Simulation summary

Task: estimate the revPBE result for chromium difluoride (#14).
Answer: lattice constant a 3.952 Å, lattice constant b 4.786 Å, lattice constant c 5.558 Å and cell angle β 118.70 degrees
Measurements on it find a = 3.505 Å (diffraction cell quoted from ICSD 31827, on the paper's own axes).

Task: estimate the HSE06+D3 result for scheelite strontium tungstate (#88).
Answer: static permittivity 8.7
When it is measured, the static permittivity is 8.6 (powder, microwave permittivity measurement).

Q: What does optB86b-vdW give for pyrite iron disulphide (#205)?
A: The net moment is 0.00 μB/atom.

Task: estimate the r2SCAN result for tellurobismuthite (bismuth(III) telluride).
Answer: lattice constant a 4.417 Å and lattice constant c 32.441 Å
Measurements on it find a = 4.38, c = 30.6 Å (tellurobismuthite, natural mineral, trace Se, X-ray powder diffraction).

Q: What does optB88-vdW give for Heusler Ni2HfAl (#225)?
A: The volume is 14.0 Å³/atom.

Q: What does vdW-DF3-opt2 give for beryllium hexaaluminate (#14)?
A: The lattice constant a is 8.965 Å, the lattice constant b is 13.889 Å, the lattice constant c is 9.599 Å and the cell angle β is 90.02 degrees.

Q: What does RPBE give for diamond cubic Si (Fd-3m) (remark: of the electrons alone, at long wavelengths)?
A: The refractive index is 3.57 and the birefringence is 0.000.
Experimentally, Si (Fd-3m) has a refractive index of 3.5 (at 1300 nm).

Task: estimate the r2SCANh result for BaTe4O9 (#15).
Answer: volume 17.0 Å³/atom
When it is measured, the volume is 16.88 Å³/atom (293 K, diffraction).

Task: estimate the rVV10 result for schreibersite (triiron phosphide).
Answer: net moment 1.37 μB/atom
When it is measured, the saturation moment per atom is 1.38 μB.

Task: estimate the vdW-DF2 result for rhenium tetraboride (#194).
Answer: isotropic shear modulus 191 GPa, isotropic Young's modulus 466 GPa, isotropic Poisson's ratio 0.220, elastic constant C11 520 GPa, elastic constant C12 98.3 GPa and elastic constant C13 109 GPa

Task: estimate the HSEsol result for half-Heusler TiNiSb.
Answer: energy of formation -0.65 eV/atom

Task: estimate the r2SCAN0 result for Magnéli phase V5O9.
Answer: net moment 0.50 μB/atom

Task: estimate the r2SCANh result for magnesium metasilicate ilmenite.
Answer: calculated least direct gap 8.27 eV
Experiment gives MgSiO3 (enstatite, Pbca) a band gap of 8.8 eV (300 K, normal-incidence specular reflectance).

Q: What does r2SCAN+rVV10 give for iseite (Mn2Mo3O8)?
A: The energy of formation is -2.14 eV/atom.

Q: What does SCAN give for B33 HfPt (#63)?
A: The volume is 18.2 Å³/atom.
Experimentally, HfPt (Pm-3m) has a volume of 16.85 Å³/atom (diffraction).

Q: What does BLYP give for 3R-zirconium dichloride (#160) (remark: it relaxed far from the starting structure)?
A: The energy of formation is -1.70 eV/atom.
Measurements on ZrCl2 (phase not stated) find a formation enthalpy of -120 kcal/mol (single crystal, 298.15 K).

Task: estimate the revPBE result for rock-salt strontia (#225).
Answer: lattice constant a 5.240 Å
Experimentally, it has a = 5.16 Å (powder, X-ray diffraction).

Q: What does G0W0 from r2SCAN give for SnGeS3 (#14) (structure relaxed with r2SCAN+rVV10)?
A: The calculated band gap is 2.54 eV.
Experimentally, SnGeS3 (P21/c) has a band gap of 2.23 eV.

Q: What does PBEsol give for K4Nb6O17 (Pna21)?
A: The volume is 15.5 Å³/atom.
As measured, it has a volume of 15.55 Å³/atom (diffraction).

Q: What does r2SCAN with independent particles and HSE06's gap, where absorption reaches 1 per μm give for Li2PbGeS4 (I-42m) (on the r2SCAN structure)?
A: The calculated optical gap is 3.09 eV.
Measurements on it find a band gap of 2.41 eV (tetragonal).

Task: estimate the r2SCAN result for Heusler Mn2VAl (#225).
Answer: net moment 1.04 μB/atom
In the lab, it shows a saturation moment per atom of 0.475 μB (4.2 K, magnetisation).

Task: estimate the optB86b-vdW result for sulfate of potash (#62).
Answer: calculated band gap 5.58 eV

Q: What does rev-vdW-DF2 give for sodium trihydrogen selenite (#14)?
A: The lattice constant a is 5.767 Å, the lattice constant b is 4.801 Å, the lattice constant c is 11.619 Å and the cell angle β is 118.51 degrees.

Task: estimate the r2SCAN+rVV10 result for CaTa4O11 (P6322).
Answer: lattice constant a 6.204 Å and lattice constant c 12.269 Å
When CaTa4O11 (P6322) is measured, a = 6.213, c = 12.265 Å (powder, Guinier X-ray diffraction).

Task: estimate the HSE06+D3 result for delafossite AgInO2 (R-3m).
Answer: calculated least direct gap 2.64 eV
Measurements on AgInO2 (R-3m) find a smallest direct gap of 3.0 eV (3-layer polytype, powder, diffuse reflectance).

Q: What does r2SCANh give for pyrite-type PtSb2 (Pa-3)?
A: The isotropic shear modulus is 76.4 GPa, the isotropic Young's modulus is 190 GPa, the isotropic Poisson's ratio is 0.244, the elastic constant C11 is 261 GPa, the elastic constant C12 is 54.6 GPa and the elastic constant C13 is 54.6 GPa.
Measurements on it find a C11 of 260 GPa (pyrite, single crystal, 298 K, ultrasonic pulse-echo) and a C12 of 68 GPa (pyrite, single crystal, 298 K, ultrasonic pulse-echo).

Task: estimate the revPBE+D3 result for YNiSb (#216).
Answer: energy of formation -0.95 eV/atom

Q: What does r2SCAN+rVV10 give for L12 PdCu3?
A: The volume is 12.2 Å³/atom.
Experiment gives it a volume of 12.56 Å³/atom (diffraction).

Q: What does PBE give for orthorhombic ZnSb (Pbca)?
A: The bulk modulus is 47 GPa.
In the lab, it shows a bulk modulus of 54.75 GPa (single crystal, 300 K, Hill average of ultrasonic elastic constants).

Q: What does HSE06 give for FeOCl (Pmmn)?
A: The volume is 18.4 Å³/atom.
As measured, it has a volume of 16.47 Å³/atom (diffraction).

Task: estimate the HSE06+D3 result for gold monoiodide (#138).
Answer: energy of formation 0.02 eV/atom
Experiment gives it a formation enthalpy of 0.8 kJ/mol (298 K).

Q: What does PBE give for alpha-phosphorus sesquisulfide?
A: The volume is 34.5 Å³/atom.
In experiments on P4S3 (Pnma), the volume is 24.29 Å³/atom (diffraction).